PET-MAD-S 1.6 (machine-learned potential) gives AlGaHgSe₄ [No. 82] a min. optical phonon freq. at Γ (imag. as negative) of 47.48 1/cm.
Experiment gives unstrained WS2 (P63/mmc) a highest zone-centre phonon of 438.3 cm⁻¹ (powder, 300 K, infrared reflectance). SevenNet-l3i5+D3(BJ) (machine-learned potential) predicts that 3R-tungsten(IV) sulfide (+1% biaxial strain parallel to (101̄0)) (remark: without LO-TO splitting) has a highest optical phonon frequency at Γ of 436 1/cm.
rSCAN gives C₃NbTa₂ [No. 164] a DOS near EF (about ±0.4 eV) of 0.319 states/eV per atom.
PBEsol predicts that KO₆ScSn₂ [No. 123] has a CBM effective mass of 0.24 m_0.
r2SCAN gives Mg₄PbSeTe₄ [No. 160] a calculated E_gap of 1.65 eV.
PBE+D3 predicts that ordered Sn₀.₅Si₀.₅Se₂ [No. 5] has a CBM effective mass of 0.39 m_0.
PBE gives an atomically thin sheet of WTe₂ (tungsten(IV) telluride) an ionisation energy of 4.70 eV.
PBEsol predicts that O₇Pb₃V₂ [No. 139] has an average volume per atom of 12.5 Å^3/atom.
In experiments on CaMoO6Sr2 (P21/c), the volume is 13.79 Å³/atom (diffraction). PET-OMAD-S (machine-learned potential) predicts that CaMoO₆Sr₂ [No. 225] has an average volume per atom of 13.9 Å^3/atom.
PBE predicts that NbO₆RuSr₂ [No. 87] (-0.5% biaxial strain parallel to (001)) has a DOS near EF (about ±0.2 eV) of 0.334 states/eV per atom, a spin polarization P close to the Fermi level of -86.03 %, a max. atomic spin moment ms of 0.768 Bohr magnetons, an energy relative to the unstrained structure of 0.733 meV per atom and an average of the two in-plane principal stresses (tension taken as positive) of -1.555 GPa.
revTPSS gives LiNi₂Si [No. 194] (remark: doubtful) a DOS near EF (about ±0.2 eV) of 0.555 states/eV per atom.
WC gives Co₃FeS₈ [No. 148] (remark: doubtful: it includes the strain energy of another functional's geometry) an E_form of -0.57 eV per atom.
PBE gives MnSn₅Ti₅ [No. 71] a length of lattice vector a of 5.745 Å, a cell length b of 9.117 Å and a unit-cell edge length c of 16.47 Å.
WC predicts that VFe2Si [Fm-3m] has a calculated E_gap of 0.00 eV.
PBEsol gives BrCo₂P [No. 187] a ⟨vF⟩ of 2.101 10⁵ m/s.
PBE gives Si₂SrZr [No. 38] (+0.5% biaxial strain parallel to (001)) a density of states at the Fermi energy of 0.523 states/eV per atom and a ⟨vF⟩ of 3.921 10⁵ m/s.